Computed values

compound & space group & theory & remark & result & experiment \\
\hline
Sr$_4$Se$_3$S & P2/c & HSE & - & computed smallest direct gap 3.12 eV; computed E$_g$ (with SOC) 3.00 eV; computed minimum direct band gap with spin-orbit coupling 3.00 eV & - \\
Ca3H5Br & Cmcm & r²SCAN & - & computed smallest direct gap 3.11 eV & - \\
Rb$_2$Pb$_2$Te$_2$Se & C2/m & HSE & - & computed smallest direct gap 1.42 eV; computed E$_g$ (with SOC) 0.80 eV; computed minimum direct band gap with spin-orbit coupling 0.97 eV & - \\
Nd$_4$Ge$_3$S$_{12}$ & R3c & HSE & 4f levels left out & computed smallest direct gap 3.00 eV & band gap = 2.62 eV (trigonal) \\
K$_2$CoH$_5$ & P4/mmm & r²SCAN & - & computed smallest direct gap 1.01 eV & - \\
Ac$_2$ZrP$_2$N$_6$ & R$\bar{3}$m & HSE & - & computed smallest direct gap 3.08 eV; computed E$_g$ (with SOC) 2.61 eV; computed minimum direct band gap with spin-orbit coupling 3.00 eV & - \\
Rb2PbZnCl6 & R-3 & HSE & - & computed smallest direct gap 4.51 eV; computed E$_g$ (with SOC) 3.51 eV; computed minimum direct band gap with spin-orbit coupling 4.19 eV & - \\
Mg3CdTe4 & P-4m2 & GW (G₀W₀@r2SCAN) & - & computed smallest direct gap 3.39 eV; spectral weight of the quasiparticle peak at the VBM 0.78; renormalisation factor Z at the conduction-band minimum 0.81; computed E$_g$ (with SOC) 3.14 eV; computed minimum direct band gap with spin-orbit coupling 3.14 eV & Mg3CdTe4 (alloy, F-43m): band gap = 2.8 eV (film) \\
C7H8AgN3O4 & P-1 & HSE & - & computed smallest direct gap 2.52 eV; computed E$_g$ (with SOC) 2.51 eV & - \\
C$_{10}$H$_{11}$NO$_3$S & P$\bar{1}$ & HSE & - & computed smallest direct gap 4.52 eV; computed E$_g$ (with SOC) 4.50 eV & - \\
Cr(PO$_4$)(OH) & P$\bar{1}$ & HSE & - & computed smallest direct gap 1.71 eV & - \\
WO(PO$_4$) & C2/c & HSE & - & computed smallest direct gap 1.18 eV & - \\
Si & P21/m & HSE & - & computed smallest direct gap 1.38 eV; computed E$_g$ (with SOC) 1.38 eV & Si (Fd-3m): smallest direct gap = 3.43 eV (0 K, at zone centre); Si (diamond, Fd-3m): band gap = 1.11 eV (298 K) \\
C$_5$H$_{18}$Cl$_3$N$_5$O$_3$RuS & P2$_1$ & HSE & - & computed smallest direct gap 3.43 eV; computed E$_g$ (with SOC) 3.41 eV & - \\
Ce$_3$Cu$_3$Sb$_4$ & I$\bar{4}$3d & HSE & - & computed smallest direct gap 0.59 eV & - \\
BaCeCuSe$_3$ & Cmcm & r2SCAN+rVV10 & - & computed smallest direct gap 0.46 eV & - \\